Al2Ge2O7 in P21/c
functional: rigid-ion Morse (force field)
volume: 11.3 Å³/atom
experiment: Al2Ge2O7 (C2/c): volume 11.39 Å³/atom (diffraction)

TaCr2 in Fd-3m, Zr substituting for Cr, 1 in 16
functional: r2SCAN+rVV10
density of states within about 0.4 eV of the Fermi level: 0.840 states/eV per atom